PBE0@PBE run on ordered HfS1.5Se0.5 (Cm), nanosheet, 2-layer finished: valence band maximum below the vacuum level = 6.88 eV
DFT-PBE run on tetragonal silver gallium disulfide finished: cell length a = 5.772 angstrom, lattice constant c = 10.62 angstrom, D_calc = 4.540 g/cm³, average distance from each atom to its closest neighbor = 2.378 angstrom, shortest interatomic contact = 2.317 angstrom; vs experimental value: a = 5.75 Å (chalcopyrite, 300 K), density 4.72 g/cm³ (chalcopyrite, X-ray)
MACE-MPA-0 (machine-learned potential) run on Al5Ga (C2/m), (100) slab, 6.0 Å thin film finished: γ_surf = 1.00 J/m^2
DFT-r2SCAN run on α-copper indium selenide, (110) slab, 8.2 Å thin film finished: calculated E_gap = 0.90 eV; vs experimental value: bulk CuInSe2 (chalcopyrite, I-42d): band gap 1.0 eV (direct)
PBEsol0 run on ordered Zr0.5Ti0.5O2 (Pnc2) finished: calculated largest Eg near the Fermi energy = 5.480 eV, calculated HOMO-LUMO energy gap ΔEHL = 5.480 eV; vs experimental value: Zr0.5Ti0.5O2 (alloy, Pbcn): band gap 3.65 eV (diffuse reflectance at room temperature)
PET-OMat-S (machine-learned potential) run on hafnium silicon selenide (P4/nmm) finished: heat of formation = -0.99 eV per atom
DFT-PBEsol run on FeCo (Pm-3m), (110) slab, 9.9 Å thin film finished: E_vac − EF = 4.98 eV
PBE+D3(BJ) run on SnLi2N2 (P-3m1), (10-11) slab, 7.5 Å thin film finished: electron affinity = 2.20 eV